## cubic ZrRuMnAl (space group F$\bar{4}$3m)
DFT-PBEsol results
average volume per atom: 15 Å³ per atom

## H3GaNF3 (space group Aem2), +2.25% biaxial strain in the (010) plane
WC results
average volume per atom: 9 Å³ per atom
measured: unstrained H3GaNF3 (Aem2): volume = 9.14 Å³/atom (diffraction)

## tetragonal TaAs (space group I4$_1$md)
DFT-PBEsol results
average volume per atom: 17 Å³ per atom

## trigonal Y$_2$S$_2$Te (space group P$\bar{3}$m1)
r2SCANh results
average volume per atom: 27 Å³ per atom

## cubic Cr$_6$InP (space group Pm$\bar{3}$)
vdW-DF-cx results
average volume per atom: 12 Å³ per atom

## monoclinic C$_{13}$H$_6$Cl$_2$N$_3$O$_2$ (space group P2$_1$/c), (001) biaxial strain, ε = -3%
r2SCAN+D3(BJ) results
average volume per atom: 11 Å³ per atom
measured: unstrained C13H6Cl2N3O2 (P21/c): volume = 12.42 Å³/atom (293 K, diffraction)

## tetragonal Ti$_5$MoCo$_4$ (space group P4/mmm), (001) biaxial strain, ε = +0.75%
DFT-r2SCAN results
average volume per atom: 14 Å³ per atom

## trigonal HfSn$_4$Se$_{10}$ (space group P$\bar{3}$m1), (0001) biaxial strain, ε = +1%
rev-vdW-DF2 results
average volume per atom: 26 Å³ per atom

## PbCd3S2Se2 (space group R3m)
DFT-r2SCAN results
average volume per atom: 29 Å³ per atom

## CsMnFeO6 (space group P-31m)
DFT-PBEsol results
remark: not the ground state; doubtful
average volume per atom: 15 Å³ per atom

## NaAgCrO4 (space group I-4)
DFT-r2SCAN results
average volume per atom: 17 Å³ per atom

## tetragonal In$_2$Al$_2$NAs$_3$ (space group P$\bar{4}$m2)
DFT (LDA) results
average volume per atom: 22 Å³ per atom